First-principles data

[DFT (PBEsol)] Cu2HfSSe2 in C2/m: median energy of the optical transitions = 3.436 eV
[rev-vdW-DF2] monoclinic tantalum tungsten tin sulfide (Ta2WSnS8) in #8, at 2 GPa: density of states within about 0.4 eV of the Fermi level = 0.387 states/eV per atom
[DFT (PBEsol)] Sr4MgZnSb4 in Cm, -1.5% biaxial strain in the (001) plane: calculated band gap = 0.59 eV
[r2SCAN+D3(BJ)] C2H6Br5SeTa in Cmc21: lattice constant a = 8.459 Å, lattice constant b = 12.28 Å, lattice constant c = 11.45 Å, density = 3.851 g/cm³, mean distance to the nearest neighbour = 1.699 Å
[TASK] LiHfIrGe in F-43m: hole mass (harmonic mean over directions) = 0.598 m_e
[r2SCAN meta-GGA] TiAg4Cu5 in P3m1, on the lattice of CoAg4Cu5: density of states within about 0.2 eV of the Fermi level = 0.390 states/eV per atom
[HSE06 hybrid DFT] NiAs-type TiTe in P63/mmc, at 3 GPa: volume = 20.0 Å³/atom [measured: TiTe (P63/mmc) at ambient pressure: volume = 20.34 Å³/atom (diffraction)]
[r2SCAN+D3(BJ)] C18H16S2 in P21/c, at 3 GPa (remark: doubtful: two programs disagree under rVV10): hole mass (harmonic mean over directions) = 2.783 m_e
[rev-vdW-DF2] trigonal Sn2S3Se in #156, +3% biaxial strain in (0001), no Poisson relaxation: calculated band gap = 0.65 eV
[HSE06 hybrid DFT] orthorhombic lanthanum bismuth telluride (La4Bi3Te) in #47: density of states within about 0.4 eV of the Fermi level = 0.277 states/eV per atom
[HSE06 hybrid DFT] hexagonal intermetallic BaMg6Ag4 in #187: calculated band gap = 0.00 eV
[DFT (PBEsol)] monoclinic mercury zinc sulfide (Hg3Zn2S5) in #8, lattice fixed to that of Hg3Zn2Se5: calculated band gap = 0.00 eV
[r2SCAN meta-GGA] orthorhombic Cu2HgGeS4 in #40: density of states within about 0.4 eV of the Fermi level = 0.332 states/eV per atom
[HSE06 hybrid DFT] Ge2TiTe4 in C2/m (remark: doubtful: the average over energy may be far from the value at the Fermi level itself, and can even change the other way): density of states within about 0.2 eV of the Fermi level = 0.063 states/eV per atom
[PET-OMAD-S (machine-learned potential)] monoclinic Cu2Sn3GeTe6 in #12: volume = 25.6 Å³/atom
[r2SCAN meta-GGA] orthorhombic Ta3Co4Ge2Si2 in #71: density = 11.23 g/cm³, mean distance to the nearest neighbour = 2.391 Å, lattice constant a = 3.710 Å, lattice constant b = 6.357 Å, lattice constant c = 12.29 Å, mean distance from the Ta site to its first shell of neighbours = 2.705 Å
[r2SCAN meta-GGA] cubic Nb4Mn4Ni4Tl3Ga in #215 (remark: not the ground state): calculated band gap = 0.00 eV
[DFT-LDA] hexagonal intermetallic NiAuCo3In in #187: calculated band gap = 0.00 eV
[DFT (PBEsol)] Fe6SnSi in P4/mmm: formation energy = -0.15 eV/atom
[TM] rhombohedral yttrium titanium oxide (Y4Ti3O12) in #148: electron effective mass = 1.67 m_e
[r2SCAN meta-GGA] rhombohedral titanium indium nitride (Ti2InN) in #160: lattice constant a = 3.064 Å, lattice constant c = 21.20 Å, density = 6.492 g/cm³, mean distance to the nearest neighbour = 2.316 Å [measured: Ti2InN (P63/mmc): density = 6.54 g/cm³ (theoretical density from lattice parameters)]
[DFT (PBEsol)] tetragonal molybdenum monoboride, at 10 GPa: volume = 9.9 Å³/atom [measured: MoB (I41/amd) at ambient pressure: volume = 10.23 Å³/atom (diffraction)]
[HSE06 hybrid DFT] monoclinic intermetallic Fe2CoMn3 in #10, -1.5% isotropic strain within the (010) plane: calculated band gap = 0.00 eV
[DFT (PBEsol)] monoclinic iridium gold sulfide (IrAuS4) in #10: bulk modulus = 64 GPa